Calculated properties

With GGA-PBEsol, we obtain for Tl2SeBr6 [I4/m, no. 87] a conduction-band effective mass of 0.46 m_e.

With GGA-PBEsol, we obtain for the (110) surface plane of L21 NbNi2Sn (8.7 Å thick) a γ_surf of 1.5 J/m².

Calculations on W2RuPt [I4/mmm] with AM05 yield an average DOS within approximately ±0.4 eV of the Fermi level of 0.516 states/eV per atom.

Calculations on Ba2N2F [C2/c, no. 15] with GGA-PBEsol yield an average DOS within approximately ±0.4 eV of the Fermi level of 0.342 states/eV per atom.

With r²SCAN, we obtain for a neutral Se vacancy (4-fold site) in a sheet of AgBSe2 (32-atom cell, from the pure elements) (remark: doubtful: it includes the strain energy of another functional's geometry) an E_f of 2.1 eV.

Calculations on a (100) film of Sc5HfN4 (about 13 Å thick (on the ordered crystal's own axes), with Al for the outermost Sc) with GGA-PBEsol yield an E_vac − EF of 3.7 eV.

With HSE12, we obtain for the (110) surface of HgGeSe [Pmn21] (16.6 Å film) an ionization energy of 4.7 eV.

With GGA-PBEsol, we obtain for PtAu5Cu6 [Immm, no. 71] an average DOS within approximately ±0.4 eV of the Fermi level of 0.267 states/eV per atom.

With SevenNet-l3i5 (machine-learned potential), we obtain for the (010) surface plane of Ag2GeS2Te [Imm2, no. 44] (17.8 Å thick) a γ_surf of 0.2 J/m².

With GGA-PBEsol, we obtain for the (100) surface plane of BaSr2CaSb2O [I4mm, no. 107] (9.9 Å thick) a γ_surf of 0.6 J/m².

With GGA-PBEsol, we obtain for a neutral Ni vacancy (V_Ni) (next to 2 Ag, 1 Au, 3 In and 4 Ni) in Ni6AuAg3In2 [P3m1, no. 156] (calculated in a cell of 36 atoms) an average DOS within approximately ±0.4 eV of the Fermi level of 1.025 states/eV per atom.

With GGA-PBEsol, we obtain for Ti4Ir4Si3Ge [Pm, no. 6] an average DOS within approximately ±0.4 eV of the Fermi level of 0.649 states/eV per atom and an energy relative to the composition-weighted average of TiIrSi and TiIrGe in their Pnma forms of -1.001 meV atom⁻¹.

With GGA-PBEsol, we obtain for Ru substituting for Ti (15-fold site) in Ti5Si3 [P63/mcm] (1 in 20) a substitution energy E_sub of 0.6 eV.

With MACE-MPA-0 (machine-learned potential), we obtain for ErScP2O8 [I-4m2, no. 119] an incompressibility of 140 GPa.

Calculations on Y6As5Bi [C2/m] with HSE yield an average DOS within approximately ±0.4 eV of the Fermi level of 0.082 states/eV per atom.

With r²SCAN, we obtain for CuF3 (copper(III) fluoride) [Im-3, no. 204] a unit-cell parameter a of 7.291 Å.

Calculations on a substitutional Pb impurity at the Al site (Pb_Al) (site 3 of 4) in GaAlP2 [P3m1, no. 156] (1 in every 16 substituted) with WC (remark: doubtful: it includes the strain energy of another functional's geometry) yield a substitution energy E_sub of 2.6 eV.

With MN15-L, we obtain for Ag2SbAsSe2 [Pmn21, no. 31] (remark: doubtful) a real part of the complex refractive index at 589 nm of 3.445.

With GGA-PBEsol, we obtain for Nb substituting for Si in akimotoite (MgSiO3) [R-3] (1 in 8) a net μ_spin per cell of 1 μ_B and a highest spin magnetic moment among all atomic sites of 0.506 μ_B.

Calculations on the (001) surface plane of Ca2CdO3 [Immm, no. 71] (15.0 Å thick) with LDA yield an ionization energy of 3.3 eV.

Calculations on the (110) surface plane of GaAlNAs [P2221, no. 17] (7.1 Å thick) with GGA-PBEsol yield an electron affinity (EA) of 4.3 eV.

With PET-MAD-S 1.6 (machine-learned potential), we obtain for Cs5HF4 [I4/m, no. 87] an enthalpy of formation of -2.4 eV atom⁻¹.

Calculations on a substitutional Ge impurity at the Si site (Ge_Si) in HfRh4Zn2Si [P4/mmm, no. 123] (1 in every 4 substituted) with GGA-PBEsol yield a substitution energy E_sub of 0.7 eV.

With r2SCAN+D3(BJ)-ATM, we obtain for the (001) surface plane of In2VO5 [Cmcm, no. 63] (15.4 Å thick) an electron affinity (EA) of 5.2 eV.

Calculations on MoGaO4 [I41md, no. 109] with GGA-PBEsol yield an average DOS within approximately ±0.4 eV of the Fermi level of 0.397 states/eV per atom, a DOS spin polarization near EF of 41.94 %, an arithmetic mean of the Voigt and Reuss shear moduli of 87.06 GPa, a Young's modulus (Voigt–Reuss–Hill average) of 230.6 GPa, an elastic stiffness constant C11 of 360.3 GPa and an elastic stiffness constant C12 of 101.8 GPa.

Calculations on the (11-20) surface plane of FrRuF6 [R-3m, no. 166] (12.2 Å thick) with HSE yield a magnetic moment of 0.4 μB per atom.

With LAK, we obtain for a neutral Se-on-S antisite (site 2 of 2) in Pb7S3Se4 [C2/m] (28-atom cell, from the pure elements) (remark: doubtful: it includes the strain energy of another functional's geometry) an E_f of 0.3 eV.

Calculations on a neutral Mg vacancy (V_Mg) in Mg2SiTe4 [I-42m, no. 121] (supercell size: 56 atoms, reference: pure elements) with r²SCAN yield an E_f of 3.9 eV.

With r²SCAN, we obtain for CaPd2P2 [P2/m, no. 10] an average DOS within approximately ±0.4 eV of the Fermi level of 0.340 states/eV per atom.

With r²SCAN, we obtain for Ti3GaO [Cmcm, no. 63] a unit-cell parameter a of 3.106 Å, a unit-cell edge length b of 10.51 Å, a unit-cell parameter c of 8.221 Å, a mass density of 5.674 g cm⁻³, a ⟨dNN⟩ of 2.210 Å and a shortest nearest-neighbor distance of 2.103 Å. Experiment gives it a = 3.095, b = 10.644, c = 8.321 Å (on the paper's own axes).

With r²SCAN, we obtain for Sc2ZrAlC [P4/mmm, no. 123] an average DOS within approximately ±0.4 eV of the Fermi level of 0.390 states/eV per atom, an arithmetic mean of the Voigt and Reuss shear moduli of 95.68 GPa, a Young's modulus (Voigt–Reuss–Hill average) of 226.0 GPa, an elastic stiffness constant C11 of 251.8 GPa, an elastic stiffness constant C12 of 41.82 GPa and an elastic stiffness constant C13 of 45.84 GPa.

Calculations on the (010) surface plane of MgPb2SSe2 [Imm2, no. 44] (11.8 Å thick) with GGA-PBEsol yield a calculated electronic band gap of 0.8 eV.